Calculated properties

compound  space group  case  functional  remark  result  expt.
ordered Ge1.5Si0.5C  P63/mmc  -  PBEsol  -  density 5.886 g/cm³; mean distance to the nearest neighbour 2.224 Å; lattice constant a 3.140 Å; lattice constant c 17.84 Å; mean distance from the Ge site to its first shell of neighbours 2.193 Å  -
Mn4Pd2AlBi  Cm  -  r2SCAN+rVV10  not the ground state  density of states within about 0.2 eV of the Fermi level 0.619 states/eV per atom; spin polarisation near the Fermi level -45.34 %; largest spin moment on one atom 3.843 μB  -
Mn3CuZn4  Im-3m  -3% (111) biaxial strain  PBE  -  density of states within about 0.4 eV of the Fermi level 0.521 states/eV per atom; largest spin moment on one atom 3.095 μB; energy relative to the unstrained cell 24.02 meV/atom  -
B1 SnC  -  -  LDA  -  density of states within about 0.2 eV of the Fermi level 0.422 states/eV per atom; mean Fermi velocity 6.400 10⁵ m/s; shear modulus (Hill average) 106.8 GPa; Young's modulus (Hill average) 260.2 GPa; elastic constant C11 262.6 GPa; elastic constant C12 99.80 GPa  -
BaAl2TiO6  P21/m  -  MACE-MPA-0 (machine-learned potential)  without LO-TO splitting  highest zone-center phonon 824 cm⁻¹  -
α-Ti  -  -  PBE  without LO-TO splitting  highest zone-center phonon 176 cm⁻¹  -
ZrSiO4  C2  -  MACE-MPA-0+D3(BJ) (machine-learned potential)  -  volume 21.9 Å³ per atom  ZrSiO4 (I41/amd): volume 10.99 Å³/atom (diffraction)
Ge3Si  P-6m2  +3% uniaxial strain along [0001], other dimensions held  PET-OMAD-S (machine-learned potential)  -  lowest optical phonon at the zone centre (negative if imaginary) 52.14 cm⁻¹  -
K2Zn3P2Br2  Ima2  -  PET-MAD-S 1.6 (machine-learned potential)  -  formation energy -0.90 eV per atom  -
ordered Ta0.25Nb0.75O2  Pmmm  -  PBE  -  lattice constant a 2.915 Å; lattice constant b 7.021 Å; lattice constant c 7.026 Å; density 6.785 g/cm³; mean distance to the nearest neighbour 2.028 Å; shortest distance from O to its first shell of neighbours 2.011 Å  -
Hf3N4  Fd-3m  -  r2SCAN+D3(BJ)  -  computed band gap 1.27 eV  Hf3N4 (cubic (c-Hf3N4), I-43d): band gap 1.8 eV
CoNi2Si6  Immm  +0.75% biaxial strain in the (001) plane  PBEsol  -  longest distance from Si to its first shell of neighbours 2.331 Å; strain normal to the (001) plane -0.525 %  -
pyrochlore Bi2Sn2O7  Fd-3m  -1% uniaxial strain along [001]  MACE-MPA-0 (machine-learned potential)  -  energy relative to the unstrained cell 0.881 meV/atom; uniaxial stress, positive in tension -2.020 GPa  -
cubic double perovskite Ba2MgWO6  -  -  PBEsol  -  lowest optical phonon at the zone centre (negative if imaginary) 117.6 cm⁻¹; mean electronic relative permittivity 4.610; long-wavelength refractive index (mean over directions) 2.147; birefringence (extraordinary less ordinary index) 0.000  -
Al3O4  Fd-3m  -  PBEsol  -  volume 9.8 Å³ per atom  -
YScSi2O7  C2  -  r²SCAN  -  electron effective mass 1.92 electron masses  -
TiO2  P3221  -  PBEsol  doubtful  hole mass (harmonic mean over directions) 1.680 m_e  TiO2 (anatase, I41/amd): hole mass 0.8 m_e
NbO2  I41/amd  at 3 GPa  r²SCAN  -  density of states within about 0.2 eV of the Fermi level 0.235 states/eV per atom  -
Gd2O2Te  I4/mmm  -  PBEsol  -  volume 19.2 Å³ per atom  volume 19.67 Å³/atom (diffraction)
NiAl3  R-3m  -  r²SCAN  -  volume 14.1 Å³ per atom  -
In2SeS  P-6m2  -  PBE+D3(BJ)  -  hole mass (harmonic mean over directions) 0.180 m_e; shear modulus (Hill average) 15.50 GPa; Young's modulus (Hill average) 39.58 GPa; elastic constant C11 69.20 GPa; elastic constant C12 23.35 GPa  -
MnCoSn2O6  R3  (0001)-plane biaxial strain: +3%, cell clamped out of plane  rigid-ion Morse (force field)  not the ground state  energy relative to the unstrained cell 23.68 meV/atom; mean in-plane stress, positive in tension 10.25 GPa  -
Re3N  P-6m2  -  PBEsol  -  volume 12.1 Å³ per atom  -
PtPbSi  F-43m  -  SevenNet-l3i5 (machine-learned potential)  -  elastic constant C11 113.9 GPa; elastic constant C12 81.58 GPa; elastic constant C44 -414.8 GPa  -